At the PBE level, RbLaSi4 (Pmmm) shows a V/N of 28 Å³ per atom.
At the r2SCAN level, In3AlP4 (P-43m) (-2.4% biaxial strain in the (001) plane) shows a V/N of 24 Å³ per atom.
At the PBEsol level, VNbC2 (P-6m2) (-2% biaxial strain in the (0001) plane) shows a V/N of 10 Å³ per atom.
At the PBEsol level, Zn2SSe (I-42m) shows a V/N of 21 Å³ per atom.
According to r2SCAN, Au3Pd (Pmmn) has a V/N of 17 Å³ per atom.
At the MACE-MPA-0 (machine-learned potential) level, RuAg (Cmmm) (at 9 GPa) shows a V/N of 15 Å³ per atom.
Experimentally, Mo (Im-3m) has a volume of 15.59 Å³/atom (diffraction). At the PBEsol level, Mo (Im-3m) shows a V/N of 15 Å³ per atom.
According to PBEsol, Fe3IrPt3Ni5 (Pmmm) has a V/N of 12 Å³ per atom.